Ba4CuAuAs2 in P4/mmm by DFT-r2SCAN → volume per atom 31.4 Å³ per atom
Au4Ga3P3 (gold gallium phosphide) in No. 156 by DFT-HSE06 → volume per atom 18.8 Å³ per atom
InPbSb (indium lead antimonide) in No. 186, +1.5% biaxial strain parallel to (0001) by DFT-r2SCAN → volume per atom 32.4 Å³ per atom
Zr3Pt2Si4 (zirconium platinum silicide) in No. 12, +0.75% biaxial strain parallel to (010) by DFT-PBEsol → volume per atom 16.6 Å³ per atom
CS2 in No. 205 by r²SCAN+rVV10 → volume per atom 25.8 Å³ per atom
GaAl2P2As in No. 156 by DFT-HSE06 → volume per atom 21.2 Å³ per atom
TiS2 (titanium sulfide) in No. 166, under an applied pressure of 3 GPa by DFT (LDA) → volume per atom 18.0 Å³ per atom [experiment: TiS2 (C2/m) at ambient pressure: volume = 39.12 Å³/atom (diffraction)]
TaMo4Se10 (tantalum molybdenum selenide) in No. 1, under an applied pressure of 4.5 GPa by r²SCAN+D3(BJ) → volume per atom 19.1 Å³ per atom